First-principles data

PBE+D3(BJ) run on wurtzite magnesium telluride [P6_3mc, no. 186] finished: volume = 33.5 Å³/atom [measured: volume = 32.42 Å³/atom (diffraction)]
PET-MAD-S 1.6 (machine-learned potential) run on Sb4As2PNF2 [Cm, no. 8] finished: volume = 23.0 Å³/atom
rev-vdW-DF2 run on PbP6 [P-1, no. 2] finished: volume = 20.8 Å³/atom
DFT (LDA) run on ferroelectric lithium niobate finished: volume = 10.2 Å³/atom [measured: volume = 10.62 Å³/atom (300 K, diffraction)]
SevenNet-l3i5 (machine-learned potential) run on Ti2NO [R-3m, no. 166] finished: volume = 10.0 Å³/atom
Stillinger-Weber (force field) run on Cd8S4Te3Se [P3m1] finished: volume = 28.4 Å³/atom
MACE-MPA-0 (machine-learned potential) run on AlB2P3 [Cmc2_1, no. 36] finished: volume = 14.2 Å³/atom
PBE+D3(BJ) run on ordered Zr0.5Ti0.5Se2 [P2/m, no. 10] finished: volume = 22.4 Å³/atom [measured: volume = 23.13 Å³/atom (diffraction)]
PET-OMAD-S (machine-learned potential) run on InSn [C2/m, no. 12] (remark: doubtful) finished: volume = 26.0 Å³/atom
PBE+D3(BJ) run on TaSSe [R3m] finished: volume = 19.9 Å³/atom
MACE-MPA-0 (machine-learned potential) run on Hf3SnGe2Si2O16 [P1, no. 1] finished: volume = 20.5 Å³/atom
PET-OMat-S (machine-learned potential) run on germanium [P4_32_12, no. 96] finished: volume = 21.7 Å³/atom [measured: volume = 20.45 Å³/atom (diffraction)]
DFT-PBEsol run on NiCoS2 [P-3m1, no. 164] finished: volume = 12.4 Å³/atom
PET-MAD-S 1.6 (machine-learned potential) run on Sb2SeTe2 [P2_1/m, no. 11] finished: volume = 32.5 Å³/atom [measured: Sb2SeTe2 (R-3m): volume = 30.32 Å³/atom (302 K, diffraction)]
AM05 run on VZn3 [Pm-3m, no. 221] finished: volume = 13.1 Å³/atom [measured: volume = 14.24 Å³/atom (diffraction)]
PET-OMat-S (machine-learned potential) run on PtNiSi2 [Pmn21] finished: volume = 13.8 Å³/atom